In the lab, unstrained As2S3 (P-1) shows a volume of 24.42 Å³/atom (diffraction). As2S3 (space group #2) (uniaxial [010] strain of +1%) was studied in r2SCAN+D3(BJ), where its atomic volume equals 24.7 A^3/atom.

In the lab, C18H12N4 (P-1) at ambient pressure shows a volume of 11.19 Å³/atom (295 K, diffraction). Within r2SCAN+D3(BJ), C18H12N4 (space group #2) (0.5 GPa) is found to have an atomic volume of 10.1 A^3/atom.

SrPtF6 (space group Fm-3m) was studied in r2SCAN, where its atomic volume equals 20.4 A^3/atom.

the Pd-Au-In compound PdAu2In2 (space group #164) was studied in PBEsol, where its atomic volume equals 20.0 A^3/atom.

Within GFN1-xTB (tight binding), In4Ga2P5As (space group P3m1) (+1.5% uniaxial strain along [1-100]) is found to have an atomic volume of 25.1 A^3/atom.

In the lab, C8H10N2O6 (P1) shows a volume of 9.63 Å³/atom (293 K, diffraction). Within PET-MAD-S 1.6+D3(BJ) (machine-learned potential), C8H10N2O6 (space group #1) is found to have an atomic volume of 9.0 A^3/atom.

In the lab, unstrained C12H12N2Te2 (P-1) shows a volume of 11.63 Å³/atom (93 K, diffraction). C12H12N2Te2 (space group P-1) (+1.5% uniaxial strain along [001]) was studied in r2SCAN+D3(BJ), where its atomic volume equals 11.3 A^3/atom.

the Mg-Pd-Au compound MgPdAu6 (space group #139) was studied in PBEsol, where its atomic volume equals 16.6 A^3/atom.

Cu2CaGeTe4 (space group #82) was studied in MACE-MPA-0+D3(BJ) (machine-learned potential), where its atomic volume equals 30.0 A^3/atom.

ordered Ge0.125Si0.875 (space group #166) (+0.8% (0001) biaxial strain) was studied in SevenNet-l3i5 (machine-learned potential), where its atomic volume equals 23.6 A^3/atom.

When CF4 (C2/c) at ambient pressure is measured, the volume is 13.28 Å³/atom (diffraction). Within r2SCAN+D3(BJ), alpha-CF4 (space group #15) (6 GPa) is found to have an atomic volume of 9.6 A^3/atom.

Within PBEsol, the Co-Pd compound Co4Pd (space group #139) (-0.75% (100) biaxial strain) is found to have an atomic volume of 11.3 A^3/atom.

Within PBEsol, the Y-Zn-Al compound YZnAl (space group #194) (-1.2% (0001) biaxial strain) is found to have an atomic volume of 19.8 A^3/atom.

Ca3Sc3Sn2TaO14 (space group #150) (12 GPa) was studied in r2SCAN, where its atomic volume equals 12.8 A^3/atom.

Ag2AuCu5 (space group Cmmm) was studied in PBEsol, where its atomic volume equals 13.5 A^3/atom.

Within MACE-MPA-0 (machine-learned potential), Sc3GaSe3S3 (space group #146) is found to have an atomic volume of 22.2 A^3/atom.